Computed values

When Cs6BaI8 in R-3 is calculated with r²SCAN+rVV10, the volume per atom is 53.6 Å3/atom.

We ran r²SCAN on LaZn11Ga in C2/m and found that its volume per atom is 15.9 Å3/atom.

When TlPuSe4 in P4/nbm is calculated with r²SCAN+rVV10, the volume per atom is 27.1 Å3/atom.

When CoRh6Ir5 in Immm is calculated with r²SCAN, the volume per atom is 13.7 Å3/atom.

We ran r²SCAN+rVV10 on Na2PuTe3 in C2/m and found that its volume per atom is 31.7 Å3/atom.

When HfCoZn in Cmcm is calculated with r²SCAN, the volume per atom is 14.8 Å3/atom.

We ran r²SCAN on Mg5Rh6In in Immm and found that its volume per atom is 15.1 Å3/atom.

When Na2GaRhO4 in P2/m is calculated with r²SCAN, the volume per atom is 10.5 Å3/atom.

When Fe5Co in P2/m is calculated with r²SCAN, the volume per atom is 11.6 Å3/atom.

We ran r²SCAN+rVV10 on C5H5NO2 in P2_12_12_1 and found that its volume per atom is 9.4 Å3/atom. Experimentally, it has a volume of 10.00 Å³/atom (298 K, diffraction).

We ran r²SCAN on CeMnSi in P4/nmm and found that its volume per atom is 21.0 Å3/atom.

We ran r²SCAN on La2Pd3Al4Si in P-4m2 and found that its volume per atom is 19.6 Å3/atom.

When Zr4CuSi4 in C2/m is calculated with r²SCAN, the volume per atom is 16.9 Å3/atom.

When Pd12CuAu6 in R-3 is calculated with r²SCAN, the volume per atom is 15.6 Å3/atom.

We ran r²SCAN on Zr2FeAg in P4/mmm and found that its volume per atom is 18.4 Å3/atom.

When Ba2SrPbSe4 in P2/m is calculated with r²SCAN+rVV10, the volume per atom is 32.8 Å3/atom.